Calculated properties

When LiPd2Sn (Fm-3m) is measured, the volume is 15.36 Å³/atom (diffraction). Calculations on LiPd2Sn [Fm-3m] with PBEsol yield a volume of 15.3 Å3/atom. When unstrained KMgH3 (perovskite, Pm-3m) is measured, a = 4.01 Å. Calculations on KMgH3 [Pm-3m] (-0.75% uniaxial strain along [111]) with PBEsol yield a cell parameter a of 3.962 Å, a theoretical density of 1.774 g/cm3, an average nearest-neighbour interatomic distance of 2.143 Å, a minimum first-shell coordination distance d_min of Mg of 1.981 Å, a largest Mg–ligand distance in the first coordination shell of 1.981 Å and a mean transverse strain ε_trans of 0.124 %. Calculations on tetragonal Sc2AlN3 [#139] (+4.5% [001] uniaxial strain) with PBE0 yield a theoretical bandgap of 2.15 eV. Calculations on Hf2TiCN2 [P-3m1] with PBEsol yield a volume of 11.0 Å3/atom. Calculations on In4P3As [P-43m] with PET-OMAD-S (machine-learned potential) yield a shear modulus (VRH average) of 29.93 GPa, a Young's modulus (Voigt–Reuss–Hill average) of 77.33 GPa, an elastic stiffness c11 of 87.42 GPa, an elastic stiffness c12 of 49.10 GPa, an elastic stiffness c44 of 40.36 GPa and a polycrystalline Poisson's ratio ν (Hill average) of 0.292. Measurements on unstrained SiC (zincblende, F-43m) find an electron mass of 0.31 m_e. With LDA, we obtain for 3C-silicon carbide (-2% [110] uniaxial strain) a me* of 0.28 mₑ. In the lab, unstrained AlAs (zincblende, F-43m) shows a smallest direct gap of 3.03 eV (300 K, excitonic gap, high impurity content, photoluminescence). Calculations on aluminum arsenide (-0.8% biaxial strain parallel to (110)) with HSE06@PBE yield a theoretical direct band gap of 2.847 eV. Calculations on rhombohedral AlBP2 [#160] (+2% [11-20] uniaxial strain) with PBEsol yield a theoretical bandgap of 0.27 eV.